According to HSE06, monoclinic Zn2SnTe2Se2 (No. 3) (at 6 GPa) has a theoretical lowest direct bandgap of 0.491 eV. At the r²SCAN level, HfTaAl (Ima2) (on the lattice of HfTaGa) shows a N(E) within ~0.2 eV of E_F of 0.418 states/eV per atom, a direction-averaged ω_p of 3.022 eV and a ⟨ρλ⟩ (orientational average) of 23.03 10⁻¹⁶ Ω m². At the DD-PBE0+SOC level, orthorhombic In2Ga3BP6 (No. 25) shows a theoretical VBM–CBM gap of 0.93 eV. At the GAM level, rhombohedral BaAuNiGa (No. 160) shows a N(E) within ~0.2 eV of E_F of 0.779 states/eV per atom and an average band velocity magnitude at E_F of 3.854 10⁵ m/s. At the r²SCAN level, triclinic Sc2TeSe3 (No. 1) (-4.5% biaxial strain in the (010) plane) shows a distance from selenium to the furthest atom in its first coordination sphere of 2.779 Å and an ε_⊥ (normal to the (010) plane) of 3.522 %. According to PBEsol, rhombohedral Ba2PI (No. 160) (remark: without LO-TO splitting) has an ω_max(Γ) of 217 cm-1. According to LDA, rhombohedral CsLaIn2I6 (No. 146) (+0.8% biaxial strain in the (0001) plane) has a ΔE vs. the undeformed cell of 0.256 meV/atom and a ⟨σ_∥⟩ (tension positive) of 0.113 GPa. At the LDA level, cubic W3Cr (No. 223) shows an average volume per atom of 14.6 Å³/atom. At the vdW-DF-cx level, rhombohedral LuHBr (No. 166) (on the lattice of LuHCl) shows a N(E) within ~0.2 eV of E_F of 0.128 states/eV per atom. According to HISS+SOC, trigonal Pb5CdS5Se (No. 156) (-1% uniaxial strain along [0001]) has a theoretical VBM–CBM gap of 0.64 eV. At the PET-OMat-S (machine-learned potential) level, rhombohedral GaIn4As3P2 (No. 160) (at 1 GPa) (remark: without LO-TO splitting) shows an ω_max(Γ) of 316 cm-1. At the HISS level, sphalerite (zinc(II) sulfide) shows a theoretical lowest direct bandgap of 3.930 eV. Experimentally, it has a band gap of 3.84 eV (β, zincblende). According to M06-2X, tetragonal In2GaAl3As6 (No. 115) has a theoretical lowest direct bandgap of 4.101 eV. At the PBEsol level, trigonal Ta4Ga2CN (No. 164) shows a formation energy per atom of -0.64 eV/atom. According to r²SCAN, orthorhombic RbCa2Cl5 (No. 71) has a static k value of 7.9. At the PBEsol level, monoclinic LuIn4GaN6 (No. 12) (remark: without LO-TO splitting) shows an ω_max(Γ) of 600 cm-1. At the PBEsol level, monoclinic Cu2Au2SnPbO4 (No. 5) (remark: doubtful) shows a static k value of 19.3. At the MACE-MPA-0 (machine-learned potential) level, tetragonal FePdCu2 (No. 99) (+2% uniaxial strain along [100]) (remark: without LO-TO splitting) shows an ω_max(Γ) of 226 cm-1. At the HSE06 level, GdGa3O6 (R3) (+2.4% uniaxial strain along [0001]) shows a frequency of the lowest Γ-point optical mode (negative values denote imaginary frequencies) of 127.7 cm-1. At the PBEsol level, rhombohedral SnTl2Se2O8 (No. 166) shows a bulk modulus B of 35 GPa. According to optB88-vdW, trigonal HfZrTiTe6 (No. 149) has a formation energy per atom of -0.86 eV/atom. At the vdW-DF-cx level, RbAuC2 (P4/mmm) (-4.5% uniaxial strain along [001]) shows a ΔE vs. the undeformed cell of 75.67 meV/atom and an applied uniaxial stress (σ > 0 for tension) of -22.70 GPa. According to TASK, LiNbF6 (C2/m) (remark: doubtful) has a hole effective mass (harmonic mean over directions) of 4.241 m0. At the AM05 level, monoclinic Ba2Ga2O5 (No. 12) (remark: doubtful) shows a hole effective mass (harmonic mean over directions) of 1.308 m0. According to HSE06, BaOsO3 (Pm-3m) (at 8 GPa) has an average volume per atom of 12.3 Å³/atom. According to r²SCAN, orthorhombic Ta2AlSn3 (No. 42) has a mean interatomic distance between aluminum and its 15 nearest neighbouring atoms of 3.370 Å. According to TASK, GdInO3 (R-3c) has a largest on-site spin moment of 6.757 μB. At the MACE-MPA-0 (machine-learned potential) level, cubic FeNi3S4 (No. 215) shows a polycrystalline longitudinal sound velocity of 4.435 km/s, a S-wave velocity of the polycrystalline material of 2.249 km/s and a Debye characteristic temperature from elastic data of 294.6 K. At the r2SCAN+D3(BJ)-ATM level, monoclinic NbVAu2Al2 (No. 12) shows an average volume per atom of 16.0 Å³/atom. At the EV93 level, Pt7Ni2 (P-31m) shows a N(E) within ~0.2 eV of E_F of 1.413 states/eV per atom, a spin polarization P close to the Fermi level of -47.47 % and a largest on-site spin moment of 0.995 μB. According to RPA@r2SCAN, IrNiGe4 (P4/mmm) has a formation energy per atom of -0.13 eV/atom. According to HSE06, tetragonal LiNbO3 (lithium metaniobate) (No. 99) has a formation energy per atom of -2.66 eV/atom. Experiment gives LiNbO3 (rhombohedral, R3c) a formation enthalpy of -1342 kJ/mol (powder, 298 K, oxide melt solution calorimetry with thermochemical cycle).